Calculated properties

When red copper oxide (space group P21/m) is calculated with r2SCAN (remark: has imaginary modes; without LO-TO splitting), the ω_max(Γ) is 635 cm-1. As measured, Cu2O (cuprite, Pn-3m) has a highest zone-centre phonon of 605 cm⁻¹ (single crystal, infrared reflectance with Kramers-Kronig transformation).
We ran r2SCAN on MnFe6Al5 (space group Cmmm) (remark: has imaginary modes; without LO-TO splitting) and found that its ω_max(Γ) is 383 cm-1.
When lithium hydrogen selenite (space group P212121) is calculated with r2SCAN (remark: without LO-TO splitting), the ω_max(Γ) is 2937 cm-1.
When Rb2(H3PO4)(SeO4) (space group Pc) is calculated with r2SCAN (remark: without LO-TO splitting), the ω_max(Γ) is 2752 cm-1.
When Y3ScO6 (space group Ia-3) is calculated with r2SCAN (remark: without LO-TO splitting), the ω_max(Γ) is 604 cm-1.
When Sr2InSbO6 (space group Fm-3m) is calculated with r2SCAN (remark: has imaginary modes; without LO-TO splitting), the ω_max(Γ) is 822 cm-1.
We ran r2SCAN+U+rVV10 on saltonseaite (K3NaMnCl6) (space group R-3c) (remark: without LO-TO splitting) and found that its ω_max(Γ) is 242 cm-1.
When Y3MnGaS7 (space group P63) is calculated with r2SCAN (remark: without LO-TO splitting), the ω_max(Γ) is 387 cm-1.
When Sr2LaF7 (space group P3m1) is calculated with r2SCAN (remark: without LO-TO splitting), the ω_max(Γ) is 422 cm-1.
When BaPtSi (space group P213) is calculated with r2SCAN (remark: without LO-TO splitting), the ω_max(Γ) is 354 cm-1.
When α-samarium sesquisulfide is calculated with r2SCAN (remark: without LO-TO splitting), the ω_max(Γ) is 336 cm-1.
We ran r2SCAN on rhombohedral perovskite potassium metaniobate (remark: without LO-TO splitting) and found that its ω_max(Γ) is 591 cm-1. When KNbO3 (R3m) is measured, the highest zone-centre phonon is 600 cm⁻¹ (A1(TO) frequency).